WTl6O12 (R-3, #148) | r2SCAN+D3(BJ)-ATM | calculated band gap 0.54 eV
dinickel silicide (Pmmn, #59), in the Ni2Ge lattice | HSE06 | calculated band gap 0.00 eV; vs experimental value: unstrained Ni2Si (Pnma): band gap 0 eV (metallic, no gap)
BiNbO4 (C2/c), +1% biaxial strain in the (001) plane | LC-ωPBE | calculated band gap 8.85 eV; vs experimental value: unstrained BiNbO4 (phase not stated): band gap 3.5 eV
B3 beryllium sulfide, -1% equibiaxial strain in (110) | HSE06 | calculated band gap 4.04 eV; vs experimental value: unstrained BeS (F-43m): band gap 5.5 eV
ordered Cd0.2Mg0.6Zn0.2S0.4Te0.6 (Cm, #8) | LAK | calculated band gap 2.04 eV
antifluorite dicalcium stannide, [001] axis strained uniaxially by -1% | HSE06 | calculated band gap 1.02 eV; vs experimental value: unstrained Ca2Sn (Pnma): band gap 0.9 eV (298 K, from conductivity slope or optical absorption edge, not stated which)
In2Ag3Ni (P-3m1, #164) | HSE06 | calculated band gap 0.00 eV
ordered Sn0.5Si0.5Se2 (I-4, #82) | TASK | calculated band gap 2.33 eV
CaO3 (Aea2, #41) | DD-r2SCANH | calculated band gap 6.66 eV
ordered Sn0.25Si0.25Ge0.5 (P-4m2, #115), pressurized to 2 GPa | HSE06 | calculated band gap 0.71 eV
Cs2Ni4Se3S (Amm2) | HSE06 (remark: doubtful: it relaxed to a cell whose proportions differ from the given one's by over 8%) | calculated band gap 0.34 eV
Sr4SbPBr2 (I-4m2, #119), pressurized to 2 GPa | DD-PBE0 | calculated band gap 1.79 eV
ordered Sr0.8Ca0.2S (I4/mmm, #139) | HSE06 | calculated band gap 3.44 eV
RhAl3S6 (R-3), +0.8% uniaxial strain along [0001] | r2SCAN | calculated band gap 1.28 eV
SrBa2Sb2 (P-3m1, #164) | HSE06 | calculated band gap 0.79 eV
BaSr3Zn4O8 (Pm) | PBEsol | calculated band gap 2.18 eV
In4PSb3 (R3m), -1.5% biaxial strain in the (0001) plane | PBEsol | calculated band gap 0.00 eV
Co5Zr (F-43m, #216) | LDA | calculated band gap 0.00 eV
N (Immm) | B1WC | calculated band gap 9.20 eV; vs experimental value: N2 (Pa-3): optical gap 8.5 eV (film, 6 K, VUV absorption)
chalcopyrite-type zinc tin antimonide | HSE06 | calculated band gap 0.50 eV; vs experimental value: band gap 0.4 eV (chalcopyrite, 298 K)
Mo2LaSi2C (P4/mmm, #123), [110] axis strained uniaxially by +1.6% | HSE06 | calculated band gap 0.00 eV
ZnAg2SiO4 (Pc, #7), [001] axis strained uniaxially by -1% | PBEsol | calculated band gap 0.55 eV
Mo3NbZr2 (R-3m, #166) | r2SCAN | calculated band gap 0.00 eV
Al2RhRu2Ti (Cmmm, #65), [010] axis strained uniaxially by +2.4% | LDA | calculated band gap 0.00 eV